First-principles data

Within BEEF-vdW, Zr3SSe2Te3 in P3m1 is found to have a DOS within ~0.2 eV of E_F of 0.231 states/eV per atom. AuTaBr₆ in R3̄, No. 148 (external pressure of 4 GPa) was studied in HSE06, where its theoretical E_g (direct) equals 1.595 eV. Within r2SCAN, COSe in R3m, No. 160 (in the COS lattice) is found to have a theoretical band-gap energy of 4.1 eV. Within GW (G0W0@PBE), MgSnO3 in P4mm is found to have a theoretical E_g (direct) of 2.781 eV. Li₂HPS₄ in P1, No. 1 (-1% [100] uniaxial strain) was studied in r2SCANh, where its theoretical band-gap energy equals 3.6 eV. Within HSE12s, C₆H₁₄Se₅ in C2, No. 5 (external pressure of 3 GPa) is found to have a theoretical band-gap energy of 3.9 eV. lutetium scandium oxide in R3m, No. 160 was studied in PBEsol, where its Debye characteristic temperature from elastic data equals 429.6 K. wurtzite indium monoantimonide (+1.2% [0001] uniaxial strain) was studied in r2SCAN, where its total energy per atom referenced to zero strain equals 1.139 meV per atom and its uniaxial tensile stress (negative in compression) equals 0.875 GPa. Within MACE-MPA-0 (machine-learned potential), Pt₄CuAl₅ in P4/mmm, No. 123 (remark: without LO-TO splitting) is found to have a maximum zone-center phonon frequency (no LO-TO splitting) of 331 cm^-1. Within r2SCAN, TiAg3 in I4/mmm is found to have a bulk modulus B of 113 GPa. TiV3Co4Si4 in Pm was studied in PET-OMat-S (machine-learned potential), where its arithmetic mean of the Voigt and Reuss shear moduli equals 102.0 GPa, its Young's modulus E in the Hill approximation equals 260.7 GPa, its Poisson's ratio from the Hill-averaged bulk and shear moduli equals 0.278, its polycrystalline longitudinal sound velocity equals 7.324 km s⁻¹, its polycrystalline transverse sound velocity equals 4.064 km s⁻¹ and its Debye characteristic temperature from elastic data equals 583.9 K. CSe in Pnma, No. 62 (external pressure of 1 GPa) was studied in PBEsol+D3(BJ), where its theoretical band-gap energy equals 2.3 eV. TiCoP in F4̄3m, No. 216 was studied in HSE06, where its theoretical band-gap energy equals 2.1 eV. Within LDA, C₆ClI₂N₃O₆ in C2, No. 5 is found to have a theoretical band-gap energy of 1.7 eV. Within HSE06, disodium disulfide in Cmce, No. 64 (applied [100]–[010] shear of +1.5%) is found to have an average nearest-neighbour interatomic distance of 2.448 Å, a minimum first-shell distance around S of 2.116 Å and a first-shell S bond distance (max.) of 2.116 Å. SrCaPd₂O₆ in Amm2, No. 38 (-1.6% [010] uniaxial strain) was studied in PBEsol+DMFT, where its theoretical band-gap energy equals 1.8 eV. Within PBEsol, CdHfF₆ in P4/mmm, No. 123 (under biaxial strain of -2.25% in the (001) plane, other dimensions fixed) (remark: doubtful: the smearing may have much effect on the result) is found to have an optical reflectivity at a wavelength of 589 nm of 2.144 %, an index of refraction at 589 nm of 1.343 and an imaginary part of the refractive index at 589 nm of 0.011. HfTi2SnS8 in P3m1 (at 1 GPa) was studied in HSE06+D3, where its m_e* equals 0.88 m_e. W₄IrRhAl₆ in P3̄m1, No. 164 was studied in PBEsol+DMFT, where its largest screened d-shell local moment in the paramagnetic phase equals 0.050 μ_B, its instantaneous d-shell moment (maximum over sites) equals 1.122 μ_B and its quasiparticle mass enhancement equals 1.009. CrPd₆Zn in P4/mmm, No. 123 (↑↑ spin arrangement) was studied in r2SCAN, where its largest atomic spin magnetic moment equals 3.131 μ_B. Within HSE06+D3(BJ), C6N6O3 in P21/c is found to have a lowest zone-centre optic mode frequency (negative when imaginary) of 22.42 cm^-1. Within PET-OMat-S (machine-learned potential), Ni₂Au₂Sn₃ in Amm2, No. 38 is found to have a bulk modulus B of 86 GPa. silver indium ditelluride in Amm2, No. 38 was studied in r2SCAN, where its volume equals 34 Å³ per atom. In the lab, AgInTe2 (I-42d) shows a volume of 33.02 Å³/atom (diffraction). Within rev-vdW-DF2, Ge₃As₂Sb in C2/m, No. 12 is found to have a volume of 25 Å³ per atom. Within r2SCAN, SrSnS3 in Cmcm is found to have a direction-averaged hole mass m_h (harmonic mean) of 0.612 m_e, an arithmetic mean of the Voigt and Reuss shear moduli of 34.14 GPa, a Young's modulus E in the Hill approximation of 86.83 GPa, a Poisson's ratio from the Hill-averaged bulk and shear moduli of 0.272 and a polycrystalline longitudinal sound velocity of 5.006 km s⁻¹. C₆H₁₂Te₂ in P1̄, No. 2 was studied in optB86b-vdW, where its theoretical band-gap energy equals 0.8 eV. Mo₂Al₃ in I4/mmm, No. 139 (biaxial ε_∥ = -2.4%, (001) plane) was studied in rSCAN, where its DOS within ~0.2 eV of E_F equals 0.545 states/eV per atom. Within SevenNet-l3i5 (machine-learned potential), an isolated sheet of TiSSe (uniaxially strained in-plane by +4%, normal to a shortest lattice vector, remaining dimensions unchanged) is found to have a lowest zone-centre optic mode frequency (negative when imaginary) of 96.99 cm^-1. Within PBEsol, V₃W₅ in Im3̄m, No. 229 (-2.4% [111] uniaxial strain) is found to have a volume of 15 Å³ per atom. Na₂IrBr₅ in P4/mmm, No. 123 was studied in LDA, where its DOS within ~0.2 eV of E_F equals 0.433 states/eV per atom. Ti₂FePtNi₄Pd₄ in P1, No. 1 was studied in PBEsol, where its crystallographic density D_x equals 10.69 g/cm³, its average nearest-neighbour interatomic distance equals 2.562 Å, its cell length a equals 5.291 Å, its b equals 5.304 Å, its c equals 6.421 Å and its average nearest-neighbor distance at the 12-coordinate Ti site equals 2.648 Å. LiTlTiF₆ in P312, No. 149 was studied in EV93, where its direction-averaged hole mass m_h (harmonic mean) equals 1.316 m_e.